Calculated properties

When rock-salt scandium antimonide (No. 225) is calculated with PBE, the unit-cell parameter a is 5.891 Å, the crystallographic density Dx is 5.416 g/cm^3 and the average nearest-neighbor distance is 2.946 Å. In experiments on ScSb (Fm-3m), a = 5.86 Å (rock-salt).
When ZrTaMn (Imma) is calculated with PBE, the unit-cell parameter a is 5.240 Å, the lattice parameter b is 5.560 Å, the c-axis length is 7.148 Å, the crystallographic density Dx is 10.43 g/cm^3, the average nearest-neighbor distance is 2.719 Å and the shortest Mn–neighbor distance in the first coordination shell is 2.616 Å.
When hexagonal Rb₃Cl₂Br (No. 187) (+2.4% [0001] uniaxial strain) is calculated with PBE, the unit-cell parameter a is 4.640 Å, the c-axis length is 12.82 Å, the crystallographic density Dx is 2.830 g/cm^3, the average nearest-neighbor distance is 3.406 Å, the shortest Br–neighbor distance in the first coordination shell is 3.487 Å and the largest Br–ligand distance in the first coordination shell is 3.487 Å.
When tetragonal KFe₂As₂ (No. 139) is calculated with PBE, the unit-cell parameter a is 3.726 Å, the c-axis length is 14.29 Å, the crystallographic density Dx is 5.033 g/cm^3, the average nearest-neighbor distance is 2.557 Å, the shortest K–neighbor distance in the first coordination shell is 3.397 Å and the largest K–ligand distance in the first coordination shell is 4.029 Å. When KFe2As2 (I4/mmm) is measured, a = 3.825, c = 13.785 Å (1.7 K, neutron powder diffraction).
We ran rev-vdW-DF2 on Sn3GeO4 (Cm) (remark: doubtful: the cell's symmetry or starting geometry may have kept it from a lower structure) and found that its unit-cell parameter a is 5.023 Å, its lattice parameter b is 4.623 Å, its c-axis length is 11.83 Å, its crystallographic density Dx is 5.961 g/cm^3, its average nearest-neighbor distance is 2.082 Å and its angle between the a and c axes of the conventional cell is 91.31 degrees.
We ran PBE+D3(BJ) on monoclinic Bi₃SbTe₆ (No. 6) ((001) in-plane biaxial strain of +4.5%) and found that its unit-cell parameter a is 7.891 Å, its lattice parameter b is 4.551 Å, its c-axis length is 9.924 Å, its crystallographic density Dx is 7.315 g/cm^3, its average nearest-neighbor distance is 3.103 Å and its shortest Sb–neighbor distance in the first coordination shell is 3.007 Å.
When monoclinic Pt₂CoNi₂Al₅ (No. 12) (+1.6% [010] uniaxial strain) is calculated with PBEsol, the unit-cell parameter a is 12.53 Å, the lattice parameter b is 4.174 Å, the c-axis length is 5.107 Å, the crystallographic density Dx is 9.094 g/cm^3, the average nearest-neighbor distance is 2.479 Å and the shortest Al–neighbor distance in the first coordination shell is 2.441 Å.
We ran PBE on orthorhombic CsNaCd₈Bi₆ (No. 47) and found that its unit-cell parameter a is 4.908 Å, its lattice parameter b is 9.785 Å, its c-axis length is 11.19 Å, its crystallographic density Dx is 7.136 g/cm^3 and its average nearest-neighbor distance is 3.140 Å.